DFT results

[rVV10] CdNiCl4 (C2/m) (remark: without LO-TO splitting): highest phonon wavenumber at q = 0 (without LO–TO splitting) = 242 1/cm
[PBE+D3] BaCu2S2 (I4/mmm), -2% uniaxial strain along [100] (remark: without LO-TO splitting): highest phonon wavenumber at q = 0 (without LO–TO splitting) = 293 1/cm
[DFT (LDA)] ordered ZnS₀.₅Se₀.₅ (P3m1) (remark: without LO-TO splitting): highest phonon wavenumber at q = 0 (without LO–TO splitting) = 317 1/cm
[PET-OMat-S (machine-learned potential)] TiTaNb5N7 (I4mm) (remark: without LO-TO splitting): highest phonon wavenumber at q = 0 (without LO–TO splitting) = 566 1/cm
[MACE-MPA-0 (machine-learned potential)] tetragonal germanium dioxide (remark: without LO-TO splitting): highest phonon wavenumber at q = 0 (without LO–TO splitting) = 775 1/cm [measured: highest zone-centre phonon 873 cm⁻¹ (rutile-type, 300 K, micro-Raman spectroscopy)]
[PET-OMat-S (machine-learned potential)] Pd2TiNiGe2 (P-6m2) (remark: without LO-TO splitting): highest phonon wavenumber at q = 0 (without LO–TO splitting) = 271 1/cm
[DFT-r2SCAN] zinc thioaluminate (ZnAl₂S₄) (Fd3̄m) (remark: without LO-TO splitting): highest phonon wavenumber at q = 0 (without LO–TO splitting) = 442 1/cm
[DFT-PBE] cesium hexafluorobismuthate (CsBiF₆) (R3̄), ε_biax = +1% in the (0001) plane, all other strains zero (remark: without LO-TO splitting): highest phonon wavenumber at q = 0 (without LO–TO splitting) = 510 1/cm
[PET-OMAD-S+D3(BJ) (machine-learned potential)] InGaSe2 (R3m), +1.5% uniaxial strain along [1-100] (remark: without LO-TO splitting): highest phonon wavenumber at q = 0 (without LO–TO splitting) = 266 1/cm
[DFT-PBEsol] ordered Ge₀.₇₅Si₀.₂₅ (P3m1), -0.75% biaxial strain parallel to (0001) (remark: without LO-TO splitting): highest phonon wavenumber at q = 0 (without LO–TO splitting) = 403 1/cm
[PBE+rVV10L] Ru₃ZrC (Pm3̄m) (remark: without LO-TO splitting): highest phonon wavenumber at q = 0 (without LO–TO splitting) = 525 1/cm
[DFT-r2SCAN] Al₂CoRu (P4/mmm) (remark: without LO-TO splitting): highest phonon wavenumber at q = 0 (without LO–TO splitting) = 393 1/cm
[revPBE+D3(BJ)] hexagonal lithium phosphide (P6₃/mmc), +2% biaxial strain parallel to (0001) (remark: without LO-TO splitting): highest phonon wavenumber at q = 0 (without LO–TO splitting) = 565 1/cm
[PBEsol+D3] t-tellurium (remark: without LO-TO splitting): highest phonon wavenumber at q = 0 (without LO–TO splitting) = 128 1/cm [measured: highest zone-centre phonon 140 cm⁻¹ (trigonal, 300 K, Raman scattering)]
[r2SCAN+D3(BJ)] ordered WSe₀.₅Te₁.₅ (P3m1) (remark: without LO-TO splitting): highest phonon wavenumber at q = 0 (without LO–TO splitting) = 278 1/cm
[PET-OMat-S (machine-learned potential)] GaPtY (P6̄2m) (remark: without LO-TO splitting): highest phonon wavenumber at q = 0 (without LO–TO splitting) = 195 1/cm